Computed values

| Compound | Symmetry | Case | Functional | Bulk modulus B_0 [GPa] | measured |
|---|---|---|---|---|---|
| Zr2BS | P63/mmc | - | DFT-PBE | 143 | - |
| sodium copper phosphide (NaCuP) | P63/mmc, No. 194 | non-spin-polarized | DFT-r2SCAN | 54 | - |
| EuFI | P4/nmm, No. 129 | - | r²SCAN+rVV10 | 25 | - |
| YNi2Sn2 | P21/m | - | DFT-PBE | 98 | - |
| chromium oxide (Cr5O12) | Fmm2, No. 42 | - | r²SCAN+rVV10 | 41 | - |
| AsN2SbSr6 | Fm-3m, No. 225 | non-spin-polarized | r²SCAN+rVV10 | 53 | - |
| pyrolusite (MnO2) | - | - | DFT-PBE | 222 | bulk modulus = 260 GPa (pyrolusite, isothermal) |
| intermetallic SrGa2 | P6/mmm, No. 191 | - | DFT-r2SCAN | 48 | - |
| intermetallic Ba2Sn | Fm-3m, No. 225 | - | r²SCAN+rVV10 | 21 | - |
| ruthenium phosphide (RuP) | P213, No. 198 | non-spin-polarized | DFT-r2SCAN | 211 | - |
| niobium vanadium cobalt phosphide (Nb2VCoP2) | Pmc21, No. 26 | - | DFT-r2SCAN | 235 | - |
| gadolinium magnesium nitride (GdMg2N2) | P-3m1, No. 164 | - | DFT-r2SCAN | 122 | - |
| scandium aluminum selenide (ScAlSe3) | R3c, No. 161 | - | DFT-r2SCAN | 74 | - |
| Cs2GeS3 | C2/m, No. 12 | - | r²SCAN+rVV10 | 18 | - |
| cesium europium chloride (CsEuCl3) | Pnma, No. 62 | - | r²SCAN+rVV10 | 25 | - |
| tungsten molybdenum technetium nitride (W3MoTcN3) | P3m1, No. 156 | - | DFT-r2SCAN | 366 | - |
| sodium bismuth oxide (Na3BiO4) | P2/c, No. 13 | - | DFT-r2SCAN | 69 | - |
| magnesium iron hydride (Mg2FeH6) | Fm-3m, No. 225 | - | DFT-PBE | 79 | bulk modulus = 75.4 GPa (powder, high-pressure synchrotron X-ray diffraction) |
| barium lanthanum uranium oxide (Ba2LaUO6) | P21/c, No. 14 | - | DFT-r2SCAN | 116 | - |
| intermetallic TmIn | Pm-3m, No. 221 | - | DFT-PBE | 58 | - |
| SrPtSb-type AsBaPt | - | non-spin-polarized | r²SCAN+rVV10 | 78 | - |
| rock-salt CdTe | Fm-3m | - | DFT-r2SCAN | 54 | bulk modulus = 68.7 GPa (6-coordinate, high-pressure phase) |
| strontium hafnium sulfide (SrHfS2) | P63/mmc, No. 194 | - | r²SCAN+rVV10 | 100 | - |
| titanium vanadium carbide (TiV3C4) | I4/mmm, No. 139 | - | DFT-r2SCAN | 306 | - |
| intermetallic VMn4CoAl2 | R3m, No. 160 | - | DFT-r2SCAN | 104 | - |
| LiAc2FeO6 | Fm-3m | - | r²SCAN+U | 150 | - |
| intermetallic Gd2Ni5Cu8Al4 | C2/m, No. 12 | - | DFT-r2SCAN | 137 | - |
| CuCo2O4 | Fd-3m | - | DFT-PBE | 196 | - |
| B4PV3 | P-6m2, No. 187 | - | DFT-PBE | 254 | - |
| Ag2BaGeSe4 | I222 | - | r²SCAN+rVV10 | 41 | - |
| SrMgSnF6 | Pmn21 | - | r²SCAN+rVV10 | 35 | - |
| BrO4PTh | P21/c, No. 14 | - | r²SCAN+rVV10 | 76 | - |